Calculated properties

Formula & Symmetry & System & Functional & Remark & Result & measured \\
\hline
Sc$_4$IrCoNi$_2$ (11$\bar{2}$0) & R$\bar{3}$m & 4.4-Å-thick slab & BLYP & - & work function φ 2.6 eV & - \\
Mg2Sc2Zr & I4/mmm & - & OFR2 & - & calculated energy band gap 0.0 eV & - \\
NaNi$_2$In$_2$ & P$\bar{1}$ & - & AM05 & - & N(E) within ~0.4 eV of E$_F$ 0.617 states/eV per atom & - \\
Ti$_3$V$_2$N$_4$ (001) & C2/m & 12.4-Å-thick slab & DFT (r2SCAN) & - & N(E) within ~0.2 eV of E$_F$ 0.581 states/eV per atom & - \\
Ti$_{12}$Al$_3$CdP$_2$ & P$\bar{6}$ & - & PET-OMat-S (machine-learned potential) & - & volume per atom 17 Å³/atom & - \\
TiTa$_6$W & Pm$\bar{3}$ & Mo substituting for W, 1 in every 4 substituted & DFT (r2SCAN) & - & lattice constant a 5.231 Å; average bond length at the dopant site (12 nearest neighbors) 2.922 Å; per-atom volume change ΔV/V$_0$ -0.044 % & - \\
SnSi$_2$Ge$_3$ & P2$_1$ & neutral missing Ge atom (next to 3 Si and 1 Sn), 24-site supercell, all Δμ = 0 relative to the elemental phases & DFT (PBEsol) & - & defect formation energy 1.8 eV & - \\
AuAg$_2$In (100) & I4/mmm & 8.2-Å-thick slab & r²SCAN+SOC & doubtful: it includes the strain energy of another functional's geometry & specific surface energy 1.0 J m⁻² & - \\
Cd6S5Se & P2/m & Br substituting for S (site 3 of 3), 1 in 10 & GAM & doubtful: it includes the strain energy of another functional's geometry & substitutional energy -0.5 eV & - \\
In2S3 & Imm2 & - & DFT (PBEsol) & - & volume per atom 26 Å³/atom & In2S3 (R-3c): volume 21.83 Å³/atom (diffraction) \\
chalcopyrite ZnGeAs$_2$ & I$\bar{4}$2d & Ta substituting for Ge, 10% Ta substitution & hybrid DFT (HSE06) & - & calculated largest energy gap near the Fermi level 0.887 eV; calculated energy of the lowest unoccupied state relative to the highest occupied state 0.887 eV; cell spin magnetic moment 1 Bohr magnetons; highest spin moment of any atom 0.562 Bohr magnetons & undoped ZnGeAs2 (I-42d): band gap 1.16 eV (thermal gap, extrapolated to 0 K, conductivity) \\
Ti$_4$Ni$_2$Al$_5$ & P2/m & - & DFT (r2SCAN) & - & volumetric mass density 4.368 g/cc; average nearest-neighbor distance ⟨d$_{NN}$⟩ 2.513 Å; lattice constant a 6.782 Å; b lattice parameter 2.985 Å; c-axis lattice parameter 8.357 Å; ∠(a, c) of the conventional cell 94.37 ° & - \\